WO3 in P4/nmm, -1.2% biaxial strain in the (100) plane
functional: HSE
calculated energy band gap: 1.76 eV
experiment: unstrained WO3 (monoclinic): band gap = 2.6 eV (approximate value)

β-Sn in I41/amd, -3.6% uniaxial strain along [100]
functional: r²SCAN
bulk resistivity at room temperature: 11.4 μΩ-cm
experiment: unstrained Sn (white, I41/amd): resistivity = 11 μΩ cm (298 K)

CaAu2Si in No. 166
functional: PET-MAD-S 1.6 (machine-learned potential)
bulk elastic modulus: 69 GPa

calcite CaCO3 in R-3c, at 5 GPa
functional: GGA-PBEsol
minimum optical phonon frequency ω_min at the Γ point (imaginary modes negative): 57.87 cm^-1

Rb2SiH6 in Fm-3m
functional: LDA
static relative permittivity: 5.6

Li2CdSnBr6 in No. 146, +1.5% biaxial strain in the (10-10) plane
functional: MACE-MPA-0 (machine-learned potential)
volume per atom: 29.0 Å³/atom

CuInNO in No. 26
functional: HSE
remark: doubtful: a missing or small moment may come from starting with too little spin, or none
D(E) averaged from about 0.2 eV below to about 0.2 eV above EF: 0.139 states/eV per atom

Ti3Co2Ir3 in No. 189, -3.6% uniaxial strain along [0001]
functional: CHGNet 0.3.0 (machine-learned potential)
E_strained − E_unstrained: 5.672 meV/atom
uniaxial normal stress (compression negative): -4.047 GPa

CaAu2AgZn2 in No. 164, -2% biaxial strain in the (0001) plane
functional: MACE-MPA-0 (machine-learned potential)
remark: without LO-TO splitting
highest Γ-point phonon frequency: 173 cm^-1

thortveitite-type scandium pyrosilicate, at 12 GPa
functional: GGA-PBEsol
volume per atom: 10.7 Å³/atom
experiment: Sc2Si2O7 (C2/m) at ambient pressure: volume = 11.47 Å³/atom (diffraction)

La2Co4Ge3As in No. 38, on the lattice of La2Co4Sb3As
functional: r²SCAN
mean NN distance: 2.595 Å
average Ge-site bond length (4 nearest neighbors): 2.404 Å

Ti2Ge in No. 140
functional: GGA-PBEsol
remark: without LO-TO splitting
highest Γ-point phonon frequency: 350 cm^-1